First-principles data

According to LDA, PbCdTe2 in P3m1 has a ΔHf of -0.19 eV atom⁻¹.
According to r2SCAN, ZrMoN2 in P3m1 (shear strain of +3.38% between the [0001] and [1-100] directions) has an average DOS within approximately ±0.4 eV of the Fermi level of 0.410 states/eV per atom, a strain energy Es of 8.302 meV/atom and a τ of 6.890 GPa.
At the PET-OMat-S (machine-learned potential) level, Al2AsP in R3m shows a C44 of 37.82 GPa.
At the MACE-MPA-0 (machine-learned potential) level, antiperovskite Sr3PbO in Pm-3m shows a V/N of 28.0 A^3/atom. Measurements on it find a volume of 27.32 Å³/atom (diffraction).
At the PBE0@PBE level, ordered Sn0.125Ge0.125Si0.75 in P-42m (at p = 0.5 GPa) shows a calculated minimum direct band gap of 1.247 eV.
At the PBEsol level, Mg2Bi in P6/mmm (remark: doubtful) shows an average DOS within approximately ±0.2 eV of the Fermi level of 0.516 states/eV per atom.
At the r2SCAN level, NaBaZrBiO6 in P4/nmm (-1.5% strain along [110], no Poisson relaxation) shows a strain energy Es of 3.364 meV/atom and a σ (uniaxial, tension positive) of -4.818 GPa.
At the PBE level, Zn2PbSn in Pm (-2% biaxial strain parallel to (001)) shows a unit cell dimension a of 4.073 angstrom, a b of 4.083 angstrom, a length of lattice vector c of 5.749 angstrom, a crystallographic density Dx of 8.428 g/cm^3, an average distance from each atom to its closest neighbor of 2.789 angstrom and a min. Sn–1NN distance of 2.964 angstrom.
According to RPBE+SOC, an ultrathin sheet of SnTiSe4 (using the SnGeSe4 cell parameters) has an average DOS within approximately ±0.2 eV of the Fermi level of 0.258 states/eV per atom.
According to PBE, Pb2TiSnO6 in P4/mmm (using the Ca2TiSnO6 cell parameters) has a calculated Eg of 1.81 eV.
According to EAM (force field), Cu3Al5 in Pmm2 (-2.25% strain along [001], no Poisson relaxation) has a strain energy Es of 6.361 meV/atom and a σ (uniaxial, tension positive) of -6.806 GPa.
At the optB88-vdW level, an ultrathin sheet of BiSb3Se6 shows a valence band maximum below the vacuum level of 5.93 eV.
At the PET-OMat-S (machine-learned potential) level, rock-salt ZrC in Fm-3m shows a V/N of 13.1 A^3/atom. As measured, it has a volume of 12.98 Å³/atom (298 K, diffraction).
At the PBE level, TiVMn in Imma (using the ZrVMn cell parameters) shows an average distance from each atom to its closest neighbor of 2.658 angstrom and an average Ti-site bond length (16 nearest neighbors) of 3.011 angstrom.
At the PBE+U level, Li2Fe3AsO8 in R-3m shows a maximum local spin moment of 4.290 Bohr magnetons.
According to r2SCAN, Na in Im-3m has an average DOS within approximately ±0.2 eV of the Fermi level of 0.453 states/eV per atom, an avg. Fermi velocity vF of 11.00 10⁵ m/s, an isotropically averaged Drude plasma energy of 6.038 eV and a ρ × λ (directional average) of 14.53 10⁻¹⁶ Ω m². In experiments on it, the plasma energy is 5.91 eV (from optical plasma edge, core polarisation neglected).
At the PBE level, Mn3Ni3Sn2 in Pm (-1.2% uniaxial strain along [100]) shows a unit cell dimension a of 5.367 angstrom, a b of 4.375 angstrom, a length of lattice vector c of 5.476 angstrom, a crystallographic density Dx of 8.497 g/cm^3, an average distance from each atom to its closest neighbor of 2.551 angstrom and a min. Mn–1NN distance of 2.458 angstrom.
According to PBEsol, 6H-SiC in P63mc (initial space group P63mc) has a ΔE relative to R3m of -0.71 meV/atom.
According to PBE, Mo6Fe11B5 in C2/m has a magnetic moment of 0.59 μ_B/atom.
According to LDA, Cu2NI in I-4m2 has an average DOS within approximately ±0.2 eV of the Fermi level of 0.679 states/eV per atom and an avg. Fermi velocity vF of 3.534 10⁵ m/s.
According to PBEsol, HoIr2Sn2 in I4/mmm has a magnetic moment of 0.70 μ_B/atom.
At the r2SCAN+D3(BJ)-ATM level, rock-salt MgS in Fm-3m (at 10 GPa) shows a V/N of 15.7 A^3/atom. Measurements on MgS (Fm-3m) at ambient pressure find a volume of 17.61 Å³/atom (diffraction).
According to BLYP, Fe2CoPd5 in P4/mmm has an average DOS within approximately ±0.2 eV of the Fermi level of 0.681 states/eV per atom, a spin polarization near the Fermi level of -59.87 % and a maximum local spin moment of 3.152 Bohr magnetons.
At the PBEsol level, LuScSi2O7 in C2 (at 8 GPa) (remark: doubtful) shows a me* of 0.65 m0.